Task: estimate the PBEsol result for monoclinic K3TaNb2O9 (space group Cm) ((100) biaxial strain, ε = +2%).
Answer: volume 13.1 Å³/atom

Task: estimate the PBE+D3(BJ) result for 2H-WSSe (space group P63mc).
Answer: volume 18.6 Å³/atom

As measured, YTiO3 (Pnma) has a volume of 11.55 Å³/atom (293 K, diffraction).
Q: What does SevenNet-0 (machine-learned potential) give for rhombohedral YTiO3 (space group R-3c)?
A: The volume is 11.8 Å³/atom.

Task: estimate the LDA result for GaSb (-0.8% [001] uniaxial strain).
Answer: volume 27.7 Å³/atom

Task: estimate the PBEsol result for PtNi3Ge4 (space group Cmmm).
Answer: volume 13.4 Å³/atom

Q: What does r²SCAN give for Pb2SSe (space group P4/mmm)?
A: The volume is 28.1 Å³/atom.

Task: estimate the PET-MAD-S 1.6 (machine-learned potential) result for hexagonal Na6CTe (space group P-6m2).
Answer: volume 25.0 Å³/atom

Task: estimate the MACE-MPA-0+D3(BJ) (machine-learned potential) result for orthorhombic GaAlS3 (space group Pmn21).
Answer: volume 22.6 Å³/atom

Q: What does MACE-MPA-0 (machine-learned potential) give for monoclinic Mg2Zn2S3Se (space group Pm)?
A: The volume is 22.6 Å³/atom.

Q: What does PBE+D3(BJ) give for monoclinic AuGaCl4 (space group C2/m)?
A: The volume is 23.4 Å³/atom.

Q: What does PBEsol give for Mg5Se4Te (space group Imm2)?
A: The volume is 27.5 Å³/atom.

Q: What does PET-OMat-S (machine-learned potential) give for monoclinic Pd3NiGe4 (space group Pm) (2.5 GPa)?
A: The volume is 15.6 Å³/atom.

Measurements on unstrained Mo (Im-3m) find a volume of 15.59 Å³/atom (diffraction).
Task: estimate the LDA result for Mo (+2.4% [111] uniaxial strain).
Answer: volume 15.2 Å³/atom

Task: estimate the PET-OMat-S (machine-learned potential) result for tetragonal CaAgCoAs2 (space group I-4m2) ((110) biaxial strain, ε = -2.25%) (remark: not the ground state).
Answer: volume 18.7 Å³/atom

Experimentally, VO2 (P42/mnm) has a volume of 9.77 Å³/atom (diffraction).
Q: What does PBE give for rutile VO2?
A: The volume is 9.9 Å³/atom.

Task: estimate the PBEsol result for LiAgH2 (space group R-3m).
Answer: volume 10.1 Å³/atom

Q: What does PET-MAD-S 1.6 (machine-learned potential) give for monoclinic Hf2VPtSi4 (space group Pm) (+1% [100] uniaxial strain)?
A: The volume is 15.8 Å³/atom.

In the lab, unstrained PtSn (P63/mmc) shows a volume of 19.81 Å³/atom (diffraction).
Q: What does rev-vdW-DF2 give for NiAs-type PtSn (space group P63/mmc) (-1.5% uniaxial strain along [0001])?
A: The volume is 21.2 Å³/atom.

Q: What does r2SCAN+rVV10 give for rhombohedral HfFe3 (space group R-3m)?
A: The volume is 13.9 Å³/atom.

Task: estimate the PBEsol result for monoclinic Pt4GeSi3 (space group Cm).
Answer: volume 15.3 Å³/atom

Task: estimate the LDA result for orthorhombic Co8SiGe3 (space group Imm2).
Answer: volume 10.7 Å³/atom

Q: What does PBE+D3(BJ) give for orthorhombic GeSi2O6 (space group C222) (12 GPa)?
A: The volume is 13.0 Å³/atom.

Task: estimate the PBE result for B3As3N8 (space group Pm).
Answer: volume 10.0 Å³/atom

Q: What does LDA give for rhombohedral Co4GeSi3 (space group R3) (+1% [0001] uniaxial strain)?
A: The volume is 10.8 Å³/atom.

Task: estimate the PBE+U result for hexagonal Cs3K3FeO4 (space group P63mc).
Answer: volume 29.3 Å³/atom

Task: estimate the PET-MAD-S 1.6 (machine-learned potential) result for trigonal CdHgSe2 (space group P3m1) ((0001) biaxial strain, ε = -0.5%).
Answer: volume 29.2 Å³/atom

Q: What does LAK give for hexagonal YAlN2 (space group P-6m2)?
A: The volume is 14.3 Å³/atom.

Q: What does PBE+U give for tetragonal BaLaV2O6 (space group P4/mmm)?
A: The volume is 12.6 Å³/atom.

Q: What does LDA give for monoclinic In3PAs2 (space group C2) (ordered C2 structure with 50% unlike-atom pairs)?
A: The volume is 26.6 Å³/atom.

Q: What does PET-OMAD-S+D3(BJ) (machine-learned potential) give for trigonal ScGaAs2 (space group P3m1)?
A: The volume is 24.3 Å³/atom.

Task: estimate the SevenNet-l3i5 (machine-learned potential) result for trigonal ZrMoN2 (space group P-3m1) ((11-20) biaxial strain, ε = +3%).
Answer: volume 11.7 Å³/atom

Q: What does PET-OMAD-S (machine-learned potential) give for tetragonal Ta2NbWCo12 (space group I4/mmm) ((001) biaxial strain, ε = +1.6%)?
A: The volume is 11.6 Å³/atom.